DFT-HSE06 run on Cd2As3I [C2/c] finished: calculated minimum direct band gap = 1.806 eV
DFT-PBEsol run on wurtzite MgO [P63mc], +0.8% uniaxial strain along [0001] finished: calculated bandgap energy = 3.39 eV; vs observed: unstrained MgO (phase not stated): band gap = 7.8 eV (bulk value, approximate)
r2SCAN+rVV10 run on zirconium titanium tin telluride ZrTiSn2Te8 [P2/m] finished: DOS within ~0.4 eV of EF = 0.472 states/eV per atom
DFT-PBE run on gadolinium gallium aluminum oxide Gd2GaAlO6 [R-3] finished: average volume per atom = 11.1 A^3/atom
HSE06@PBE run on Hf2 Pt1 S5 Se1, atomically thin sheet, +1% in-plane uniaxial strain perpendicular to the shortest lattice vector (remark: doubtful) finished: ionization energy = 6.48 eV
HSE06@PBE run on gallium aluminum nitride Ga3AlN4 [Pm] finished: calculated bandgap energy = 3.74 eV; vs observed: Ga3AlN4 (alloy, P63mc): band gap = 3.95 eV (film, 106 nm, 300 K, spectroscopic ellipsometry)
PET-OMAD-S (machine-learned potential) run on PtCu5 [Cmmm], -2% uniaxial strain along [001] finished: average volume per atom = 12.0 A^3/atom
PW91 run on Pd-Au-Ag compound Pd2AuAg [C2/m] (remark: doubtful: it includes the strain energy of another functional's geometry) finished: E_form = -0.07 eV per atom